Calculated properties

When B1 magnesium selenide is calculated with DFT-LDA, the hole mass (harmonic mean over directions) is 0.349 m_e.
When TiPdSi (space group F4̄3m) is calculated with GW (G₀W₀@PBEsol), the calculated smallest direct gap is 2.006 eV.
We ran DFT (PBE) on Sc2InN3 (space group P-3m1) and found that its calculated smallest direct gap is 2.136 eV.
When α′-Ag₃In ((001) plane strained biaxially by -0.5%) is calculated with DFT (PBEsol) (remark: without LO-TO splitting), the top optical phonon is 157 cm⁻¹.
When wurtzite zinc sulfide (space group P6₃mc) (-3% [0001] uniaxial strain) is calculated with DFT (PBEsol), the volume is 19 Å³ per atom. Experimentally, unstrained ZnS (P63mc) has a volume of 19.81 Å³/atom (diffraction).
We ran DFT (PBEsol) on TiWGe₂ (space group P4mm) and found that its elastic constant C13 is 118.6 GPa, its elastic constant C33 is 345.7 GPa, its elastic constant C44 is 81.80 GPa, its Drude plasma energy (mean over directions) is 5.067 eV, its Drude plasma energy (in the basal plane) is 5.786 eV and its Drude plasma energy (along c) is 3.171 eV.
When elpasolite (dipotassium sodium hexafluoroaluminate) is calculated with HSE06 hybrid DFT, the calculated band gap is 9.4 eV.
When L12 YPd₃ (space group Pm3̄m) is calculated with PET-OMAD-S (machine-learned potential), the bulk modulus is 137 GPa.